Computed values

1. tetragonal ordered Sn₀.₂₅Ge₀.₅Si₀.₂₅ (space group #122): DFT-r2SCAN volume 24.6 Å³ per atom
2. orthorhombic MnBaSe₂ (space group #62): r²SCAN+rVV10 volume 28.6 Å³ per atom
3. In3AlSb4 (space group P-43m): r²SCAN+rVV10 volume 32.5 Å³ per atom
4. tetragonal Ag₃Ca₅ (space group #140): DFT-r2SCAN volume 29.5 Å³ per atom [measured: volume 30.32 Å³/atom (diffraction)]
5. alpha-calcium zinc phosphate: DFT-HSE06 volume 12.9 Å³ per atom
6. tetragonal GaInCuAgTe₄ (space group #82): HSEsol volume 29.5 Å³ per atom
7. NbW5 (space group Cmmm): rev-vdW-DF2 volume 16.2 Å³ per atom
8. Ag2HgSiTe3Se (space group Cm): r²SCAN+rVV10 volume 29.3 Å³ per atom
9. hexagonal V₂SiC (space group #194): DFT-r2SCAN volume 11.2 Å³ per atom
10. tetragonal Ir₂USi₂ (space group #139): DFT-r2SCAN volume 16.5 Å³ per atom [measured: Ir2USi2 (P4/nmm): volume 16.25 Å³/atom (diffraction)]
11. monoclinic Er₃Pr₂Se₆ (space group #12): r²SCAN+rVV10 volume 26.4 Å³ per atom
12. NaPO3 (space group P21/c): DFT-r2SCAN volume 12.1 Å³ per atom [measured: volume 13.00 Å³/atom (diffraction)]
13. monoclinic Ta₄GdO₁₂ (space group #6): DFT-r2SCAN volume 13.6 Å³ per atom
14. orthorhombic Sn₂SrO₅ (space group #55): DFT-r2SCAN volume 14.0 Å³ per atom
15. YPdAu2 (space group Pmmn): DFT-r2SCAN volume 18.8 Å³ per atom
16. hexagonal SnZr₂N (space group #194): DFT-r2SCAN volume 17.3 Å³ per atom
17. T′-phase lanthanum cuprate: DFT-r2SCAN volume 14.5 Å³ per atom [measured: La2CuO4 (Cmce): volume 13.58 Å³/atom (diffraction)]
18. C40 tantalum disilicide (space group #180): DFT-r2SCAN volume 14.4 Å³ per atom [measured: volume 14.47 Å³/atom (diffraction)]
19. berlinite (aluminum phosphate) (space group #152): DFT-r2SCAN volume 12.9 Å³ per atom [measured: volume 12.88 Å³/atom (298 K, diffraction)]
20. Li2ErCuBr6 (space group C2): DFT-PBEsol volume 26.0 Å³ per atom
21. MgNiGa4 (space group Cmcm): DFT-r2SCAN volume 16.1 Å³ per atom
22. tetragonal Au₄Si (space group #121): DFT-r2SCAN volume 18.0 Å³ per atom
23. monoclinic TlAu₃Li₆ (space group #11): DFT-r2SCAN volume 16.2 Å³ per atom
24. orthorhombic HgY₄Te₃ (space group #65): r²SCAN+rVV10 volume 28.9 Å³ per atom
25. orthorhombic HgY₃S (space group #62): DFT-r2SCAN volume 25.8 Å³ per atom
26. hexagonal Rh₃LaB₂ (space group #191): DFT-r2SCAN volume 13.6 Å³ per atom [measured: volume 13.63 Å³/atom (diffraction)]
27. ZrO2 (space group Pca21): DFT-r2SCAN volume 11.4 Å³ per atom [measured: volume 11.28 Å³/atom (diffraction)]
28. Ba6ZrO8 (space group Fm-3m): DFT-r2SCAN volume 20.9 Å³ per atom
29. monoclinic Bi₂SrO₄ (space group #12): r²SCAN+rVV10 volume 17.8 Å³ per atom
30. monoclinic InZnGeAs₃ (space group #8): DFT-r2SCAN volume 24.5 Å³ per atom
31. tetragonal SbCl₃F₂ (antimony trichloride difluoride) (space group #82): r²SCAN+D4 volume 24.4 Å³ per atom [measured: volume 25.94 Å³/atom (diffraction)]
32. monoclinic As₄Se₅ (space group #4): DFT-r2SCAN volume 31.2 Å³ per atom